{"compound": "tetragonal YOF", "space_group": "P4/nmm", "system": "O vacancy", "method": "r2SCAN with HSE06 band edges", "remark": "further charges may be stable", "full width at half maximum of the emission band at room temperature for hole capture at charge +1 [eV]": 0.78}
{"compound": "ZrNb3(PO4)6", "space_group": "R3", "system": "(10-14) surface, ending in O over 3 O, from the bulk band edges", "method": "HSE06 hybrid DFT", "ionization potential [eV]": 7.08}
{"compound": "cubic perovskite CsHgF₃", "system": "(100)-oriented surface, outermost layer CsF, subsurface HgF₂, from the bulk band edges", "method": "r2SCAN meta-GGA", "ionization potential [eV]": 5.24}
{"compound": "GaAlSb₂ (gallium aluminum antimonide)", "space_group": "#122", "system": "point defect Mg_Ga", "method": "r2SCAN+rVV10 with HSE06 band edges", "charge-state transition level (-/0) referenced to the VBM [eV]": 0.02, "charge-state transition level (-/0) under the CBM [eV]": 1.39}
{"compound": "RbGdTe4", "space_group": "P4/nbm", "system": "(101) surface, ending in Te over Te and RbGd", "method": "r2SCAN+rVV10", "Te surface-atom displacement along the outward normal, referenced to the slab center [angstrom]": -0.16}
{"compound": "Ca₃AsN", "space_group": "#62", "system": "point defect Caᵢ", "method": "HSE06 hybrid DFT", "remark": "further charges may be stable", "charge-state transition level (+/2+) referenced to the VBM [eV]": 1.67, "charge-state transition level (+/2+) under the CBM [eV]": 0.04, "charge-state transition level (0/+) referenced to the VBM [eV]": 1.70, "charge-state transition level (0/+) under the CBM [eV]": 0.00}
{"compound": "Sc₂HfAlC (scandium hafnium aluminum carbide)", "space_group": "#123", "system": "(001)-oriented surface, outermost layer HfAl, subsurface Sc₂C and, on the other side, outermost layer Sc₂C, subsurface HfAl", "method": "r2SCAN meta-GGA", "mean specific surface energy [J/m^2]": 1.78, "half the trace of the mean surface stress tensor (tensile positive) [N/m]": 1.9}
{"compound": "PrAlGe (praseodymium aluminum germanide)", "space_group": "#109", "system": "(001)-oriented surface, outermost layer half a plane of Al, subsurface Ge", "method": "r2SCAN meta-GGA", "vacuum work function [eV]": 4.20}
{"compound": "Cu2HgSiTe3S", "space_group": "Cm", "system": "Cu vacancy, in the growth that favours it most", "method": "r2SCAN+rVV10 with HSE06 band edges", "defect formation energy E^f for a mid-gap Fermi level [eV]": 0.11}
{"compound": "SmRuSi (samarium ruthenium silicide)", "space_group": "#129", "system": "(103)-oriented surface, outermost layer Si (out of RuSi), subsurface Sm, Ru (out of RuSi) and RuSi", "method": "r2SCAN meta-GGA", "vacuum work function [eV]": 3.28}
{"compound": "Zn₂V₂O₇ (zinc vanadium oxide)", "space_group": "#2", "system": "(001)-oriented surface, outermost layer O, subsurface O and Zn", "method": "r2SCAN meta-GGA", "surface energy [J/m^2]": 0.48}
{"compound": "W10O29", "space_group": "P2/m", "method": "r2SCAN meta-GGA", "distance between the nearest tungsten and oxygen atoms [angstrom]": 1.74}
{"compound": "BaAg₂SnS₄ (barium silver tin sulfide)", "space_group": "#23", "system": "point defect V_Ba[0], Ba-rich chemical potentials", "method": "r2SCAN meta-GGA", "defect formation energy [eV]": 5.46}
{"compound": "Mg2CoRh5B2", "space_group": "P4/mbm", "system": "(210) surface, ending in Mg over Mg and CoRh3 and, on the other side, ending in Rh2B2 over Rh", "method": "r2SCAN meta-GGA", "mean specific surface energy [J/m^2]": 2.11, "half the trace of the mean surface stress tensor (tensile positive) [N/m]": 1.3}
{"compound": "ScGeTaO₆", "space_group": "#102", "system": "Sc_Ta + Ta_Sc antisite pair, charge: 0", "method": "r2SCAN meta-GGA", "defect formation energy E_form of a closely spaced antisite pair [eV]": 0.31}
{"compound": "antifluorite Sr₂Si", "system": "(111)-oriented surface, outermost layer Sr, subsurface Si", "method": "r2SCAN meta-GGA", "Sr surface-atom displacement along the outward normal, referenced to the slab center [angstrom]": 0.01}
{"compound": "alpha-GaN", "system": "Ca_Ga–Beᵢ", "method": "HSE06 hybrid DFT", "association energy for Ca_Ga[-] + Beᵢ[2+] → (Ca_Ga–Beᵢ)[+] (> 0 is attractive) [eV]": 1.58}
{"compound": "MnCoP (manganese cobalt phosphide)", "space_group": "#62", "method": "r2SCAN meta-GGA", "V/N [Å³ per atom]": 11.3, "observed": "volume = 11.68 Å³/atom (diffraction)"}
{"compound": "grossite (CaAl₄O₇)", "system": "point defect Li_Ca", "method": "HSE06 hybrid DFT", "charge-state transition level (-/0) referenced to the VBM [eV]": 0.72, "charge-state transition level (-/0) under the CBM [eV]": 5.11}
{"compound": "Mg2V2O7", "space_group": "P-1", "method": "r2SCAN meta-GGA", "E_form [eV atom⁻¹]": -2.77, "observed": "formation enthalpy = -2835.9 kJ/mol (triclinic, 298 K)"}
{"compound": "HoPO₄", "space_group": "#141", "system": "(110)-oriented surface, outermost layer 2 O, subsurface HoP, from the bulk band edges", "method": "HSE06 hybrid DFT", "remark": "4f levels left out", "ionization potential [eV]": 9.09}
{"compound": "BaMg₃TiN₄ (barium magnesium titanium nitride)", "space_group": "#8", "system": "point defect K_Ba", "method": "r2SCAN with HSE06 band edges", "remark": "further charges may be stable", "free-to-bound emission linewidth at room temperature (electron capture in charge state 0) [eV]": 0.44}
{"compound": "B1 NdP", "system": "(100)-oriented surface, outermost layer NdP, subsurface NdP", "method": "r2SCAN meta-GGA", "surface energy [J/m^2]": 0.74}
{"compound": "BiO₂ (bismuth oxide)", "space_group": "#15", "system": "point defect F_O, Wyckoff position 8f (0.18, 0.44, 0.66), chemical potentials set by the host's decomposition products", "method": "r2SCAN with HSE06 band edges", "remark": "further charges may be stable", "defect formation energy E^f for a mid-gap Fermi level [eV]": 0.01}